First-principles data

Within PET-MAD-S 1.6+D3(BJ) (machine-learned potential), Al4InSb4As (Cm, monoclinic) (remark: without LO-TO splitting) is found to have a maximum zone-center phonon frequency (no LO-TO splitting) of 342 cm⁻¹. Within DFT (r2SCAN), SrO (F-43m, cubic) (in the BaO lattice) is found to have an average nearest-neighbor distance ⟨d_NN⟩ of 2.565 Å and a mean Sr-site bond distance (CN = 4) of 2.565 Å. Within DFT-PBEsol, CoMo3 (Pm-3n, cubic) is found to have a cell volume per atom of 14 Å^3/atom. MgCd2S3 (P-3m1) (-1.5% biaxial strain in the (0001) plane) was studied in hybrid DFT (HSE06), where its theoretical min. direct gap equals 2.496 eV. Within Tersoff (force field), wurtzite BeO (P63mc) (+2% biaxial strain in the (10-10) plane) is found to have a strain energy E_s of 9.202 meV atom⁻¹ and a mean in-plane stress σ_∥ (positive = tensile) of 9.638 GPa. SbAlF6 (R-3, rhombohedral) was studied in hybrid DFT (HSE06), where its lowest optical-branch frequency at the BZ center (negative for an imaginary mode) equals 71.50 cm⁻¹. Within hybrid DFT (HSE06), L12-ordered CuAu3 (remark: doubtful) is found to have a density of states within about 0.2 eV of the Fermi energy of 0.286 states/eV per atom. CoPt2Fe2 (I4mm) was studied in mBEEF, where its magnetic moment per atom equals 1.8 μB/atom. Hf3CuZn2 (P4/mmm) was studied in hybrid DFT (HSE06), where its compression modulus equals 121 GPa. Within TASK, CaTe (P6_3/mmc, hexagonal) (under an applied pressure of 1.5 GPa) is found to have a theoretical band gap of 2.8 eV. In experiments on CaTe (Fm-3m) at ambient pressure, the optical gap is 4.1 eV. Within MS2, ZnHgSe2 (I-42d, tetragonal) is found to have an electron effective mass m* of 0.04 m₀. Pb3BaO4 (I4mm, tetragonal) was studied in HLE16, where its directional harmonic mean hole mass ⟨1/m_h*⟩⁻¹ equals 3.273 m₀. NiLaSb (F-43m, cubic) was studied in DFT-PBEsol, where its cell volume per atom equals 23 Å^3/atom. AlNi7 (I4/mmm, tetragonal) (biaxially strained by +0.75% in the (100) plane) was studied in PET-OMat-S (machine-learned potential), where its strain energy E_s equals 0.858 meV atom⁻¹ and its mean in-plane stress σ_∥ (positive = tensile) equals 1.636 GPa. Within BLYP, Sr2ZnIn3 (Cm) is found to have a density of states within about 0.2 eV of the Fermi energy of 0.365 states/eV per atom. Within hybrid DFT (HSE06), InScAlN3 (P2/m, monoclinic) is found to have a formation energy per atom of -0.9 eV atom⁻¹. Within DFT-PBEsol, Nb2MgO6 (C2/m, monoclinic) (remark: without LO-TO splitting) is found to have a maximum zone-center phonon frequency (no LO-TO splitting) of 854 cm⁻¹. When Nb2MgO6 (Pbcn) is measured, the highest zone-centre phonon is 906.8 cm⁻¹ (powder, doped, Raman). Ni2SmP2 (Fmmm, orthorhombic) was studied in DFT (r2SCAN), where its density of states within about 0.4 eV of the Fermi energy equals 0.887 states/eV per atom and its maximum atom-resolved spin moment equals 5.224 μ_B. AlNiSc2 (P4/mmm, tetragonal) was studied in DFT (r2SCAN), where its density of states within about 0.2 eV of the Fermi energy equals 0.557 states/eV per atom, its mean magnitude of the group velocity on the Fermi surface equals 3.565 10⁵ m/s, its isotropically averaged Drude plasma energy equals 3.734 eV, its unscreened plasma energy in the basal plane equals 4.312 eV, its ω_p ∥ c equals 2.153 eV and its (ρλ)_avg over directions equals 16.05 10⁻¹⁶ Ω m². HgZn4SSe4 (R3m) (+1% biaxial strain in the (10-10) plane, other dimensions held) was studied in hybrid DFT (HSE06), where its lowest optical-branch frequency at the BZ center (negative for an imaginary mode) equals 26.98 cm⁻¹. WRbCs2O3F3 (R3, rhombohedral) was studied in DFT-PBEsol (remark: doubtful: the cells may differ in a second way, such as a distortion that only some of them made, so their differences needn't come from the stated change), where its ⟨ε_∞⟩ equals 2.728. Within MACE-MPA-0 (machine-learned potential), AlAgTa (Imma, orthorhombic) is found to have a cell volume per atom of 16 Å^3/atom. FeAlSr6O2 (Fm-3m, cubic) was studied in MACE-MPA-0 (machine-learned potential) (remark: without LO-TO splitting), where its maximum zone-center phonon frequency (no LO-TO splitting) equals 254 cm⁻¹. CaSb2HfO6 (R3, rhombohedral) (in the CaSb2TiO6 lattice) was studied in HSEsol, where its theoretical band gap equals 4.0 eV. K3H2F (Immm) was studied in SG4, where its lowest optical-branch frequency at the BZ center (negative for an imaginary mode) equals 89.46 cm⁻¹, its ⟨ε_∞⟩ equals 2.516 and its long-wavelength index of refraction (isotropic average) equals 1.586. LuScCs2S4 (P-3m1, trigonal) was studied in DFT (r2SCAN), where its cell volume per atom equals 27 Å^3/atom. cubic V3Si (uniaxially strained by -0.8% along [111]) was studied in hybrid DFT (HSE06), where its theoretical band gap equals 0.0 eV. When unstrained V3Si (Pm-3n) is measured, the band gap is 0 eV (a metal, no gap). Within DFT (LDA), In2Ag (P4/nmm, tetragonal) (remark: doubtful: it includes the strain energy of another functional's geometry) is found to have a formation energy per atom of 0.0 eV atom⁻¹. In3AsS3 (Cm, monoclinic) (uniaxially strained by +4.5% along [001]) was studied in MACE-MPA-0+D3(BJ) (machine-learned potential) (remark: without LO-TO splitting), where its maximum zone-center phonon frequency (no LO-TO splitting) equals 327 cm⁻¹. Within DFT (LDA), Bi2Se3 (P-3m1, trigonal) is found to have a cell volume per atom of 28 Å^3/atom. Measurements on Bi2Se3 (R-3m) find a volume of 28.38 Å³/atom (diffraction). Hg3MgO4 (Cmcm, orthorhombic) was studied in DFT-PBEsol, where its calculated density equals 9.005 g/cm³, its average nearest-neighbor distance ⟨d_NN⟩ equals 2.027 Å, its a equals 8.593 Å, its unit-cell edge length b equals 7.836 Å, its cell parameter along the c axis equals 7.560 Å and its mean Hg-site bond distance (CN = 4) equals 2.285 Å. Within DFT (r2SCAN), BeBaGeO4 (Cm, monoclinic) is found to have a lowest optical-branch frequency at the BZ center (negative for an imaginary mode) of -27.00 cm⁻¹, a ⟨ε_∞⟩ of 2.999 and a long-wavelength index of refraction (isotropic average) of 1.732.